Calculated properties

Cs₂MgH₄ (space group I4/mmm, #139)
functional: hybrid DFT (HSE06)
cell volume per atom: 19.8 Å³/atom
experiment: Cs2MgH4 (Pnma): volume = 23.59 Å³/atom (diffraction)

AgGa (space group R-3m)
functional: PET-OMat-S (machine-learned potential)
cell volume per atom: 17.8 Å³/atom
experiment: AgGa (Pm-3m): volume = 15.94 Å³/atom (diffraction)

CoNiSn₄ (space group P4/mmm, #123)
functional: hybrid DFT (HSE06)
cell volume per atom: 19.3 Å³/atom

NaZn₂AlS₄ (space group I-42m, #121)
functional: MACE-MPA-0 (machine-learned potential)
cell volume per atom: 21.6 Å³/atom

Ta₂WCo (space group Fm-3m, #225)
functional: hybrid DFT (HSE06)
cell volume per atom: 16.0 Å³/atom

Ta₂MoLi (space group P4/mmm, #123)
functional: hybrid DFT (HSE06)
cell volume per atom: 16.0 Å³/atom

Ir4PdAuZn6 (space group I4/mmm)
functional: vdW-DF3-opt2
cell volume per atom: 13.9 Å³/atom

beta-SeO₂ (space group Pmc2₁, #26), +0.8% biaxial strain in the (001) plane
functional: HSE06+D3(BJ)
cell volume per atom: 14.2 Å³/atom
experiment: unstrained SeO2 (P42/mbc): volume = 14.65 Å³/atom (173 K, diffraction)

Mg₂AsH (space group R-3m, #166)
functional: DFT (PBEsol)
cell volume per atom: 21.9 Å³/atom

GaIn₂B₂N₅ (space group Cm, #8)
functional: DFT (PBEsol)
cell volume per atom: 10.1 Å³/atom

Sr₄SbPBr₂ (space group I-4m2, #119)
functional: DFT (LDA)
cell volume per atom: 31.2 Å³/atom

Mn₄Al₃Si (space group P4/mmm, #123), +1.5% biaxial strain in the (001) plane
functional: DFT (PBEsol)
cell volume per atom: 12.0 Å³/atom